Computed values

tetragonal Ir-Rh-Pt compound IrRh₂Pt₁₂ [I4/m, no. 87] / r2SCAN meta-GGA / mean atomic volume: 15 Å³ per atom
monoclinic Cu₂MgSiSSe₃ [Cm, no. 8] / HSE06 hybrid DFT / mean atomic volume: 21 Å³ per atom
hexagonal neptunium tribromide [P6₃/m, no. 176], biaxially strained by +0.8% in the (0001) plane / GGA-PBEsol / mean atomic volume: 29 Å³ per atom; vs observed: unstrained NpBr3 (P63/m): volume = 29.73 Å³/atom (diffraction)
orthorhombic calcium titanate / MACE-MPA-0+D3(BJ) (machine-learned potential) / mean atomic volume: 11 Å³ per atom; vs observed: volume = 11.18 Å³/atom (298 K, diffraction)
hexagonal Mn₃N (manganese nitride) [P6̄m2, no. 187] / MACE-MPA-0 (machine-learned potential) / mean atomic volume: 10 Å³ per atom
tetragonal Mg-Zr-Co compound MgZr₄Co₅ [P4/mmm, no. 123] / MS1 (remark: doubtful) / mean atomic volume: 16 Å³ per atom
cubic Y₂MnS₄ (yttrium manganese sulfide) [Fd3̄m, no. 227] / DFT-LDA / mean atomic volume: 22 Å³ per atom
trigonal HfLaSbO₆ [P312, no. 149] / LAK / mean atomic volume: 15 Å³ per atom
monoclinic ordered Ge₀.₇₅Si₀.₂₅ [C2/m, no. 12], [100] axis strained uniaxially by +1% / Tersoff (force field) / mean atomic volume: 22 Å³ per atom
hexagonal Ce-Cu-Pb compound CeCuPb [P6₃/mmc, no. 194] / GGA-PBEsol / mean atomic volume: 23 Å³ per atom
tetragonal Mg-Sc-Ni compound Mg₄Sc₅Ni [P4/mmm, no. 123], [001] axis strained uniaxially by +2% / HSE06 hybrid DFT / mean atomic volume: 22 Å³ per atom
tetragonal U-Ir-Ga compound UIrGa₅ [P4/mmm, no. 123] / r2SCAN meta-GGA / mean atomic volume: 18 Å³ per atom; vs observed: volume = 17.96 Å³/atom (diffraction)
rhombohedral GeSi₈C [R3m, no. 160] / r2SCAN+SOC / mean atomic volume: 18 Å³ per atom
VRh [P4/mmm], at 3 GPa / SCAN / mean atomic volume: 13 Å³ per atom; vs observed: VRh (P4/mmm) at ambient pressure: volume = 13.58 Å³/atom (diffraction)
cubic Rh-Al compound RhAl₂ [Fm3̄m, no. 225] / GGA-PBEsol / mean atomic volume: 16 Å³ per atom
monoclinic AsSeF [P2₁, no. 4] / rVV10 / mean atomic volume: 21 Å³ per atom
trigonal MoRbTeO₆ [P3̄1c, no. 163] / SevenNet-0 (machine-learned potential) / mean atomic volume: 17 Å³ per atom
tetragonal Mg-Cd-Al compound Mg₆CdAl [P4/mmm, no. 123] / PET-OMAD-S (machine-learned potential) / mean atomic volume: 21 Å³ per atom
BiInOS2 [P4/nmm] / DFT-LDA / mean atomic volume: 19 Å³ per atom
La2Rh2PdGa3 [Amm2] / GGA-PBEsol / mean atomic volume: 20 Å³ per atom
C5H5ClIAs [P21/m], at 3 GPa / PBEsol+D3(BJ) / mean atomic volume: 12 Å³ per atom
orthorhombic ordered ScTa₀.₅Nb₀.₅O₄ [Pnc2, no. 30], under an applied pressure of 12 GPa / r2SCAN meta-GGA / mean atomic volume: 11 Å³ per atom
TiAl3-type InPd₃ [I4/mmm, no. 139] / r2SCAN+rVV10 / mean atomic volume: 16 Å³ per atom
monoclinic ordered ZrPtTe₁.₅Se₂.₅ [Pm, no. 6], [010] axis strained uniaxially by +1.6% / BEEF-vdW / mean atomic volume: 28 Å³ per atom